According to hybrid DFT (HSE06), V9TiRe2 [Cmmm] has a calculated Eg of 0.0 eV.

According to r2SCAN+SOC, NbPdZn2 [P4/mmm] has a calculated Eg of 0.0 eV.

According to hybrid DFT (HSE06), YInSc2Al2N6 [Cm] has a calculated Eg of 2.2 eV.

At the hybrid DFT (HSE06) level, ZrCo2Sn [I4/mmm] shows a calculated Eg of 0.0 eV.

According to DFT-LDA, HfZrSn [I4mm] has a calculated Eg of 0.0 eV.

At the HSE12s level, SrSnP [P4/nmm] shows a calculated Eg of 0.0 eV. In the lab, SrSnP (P4/nmm) shows a band gap of 0 eV (a metal, no gap).

At the r2SCAN+SOC level, TiV3C2P2 [P3m1] shows a calculated Eg of 0.0 eV.

According to DFT (PBEsol), La4N2Te3 [C2/c] has a calculated Eg of 1.1 eV.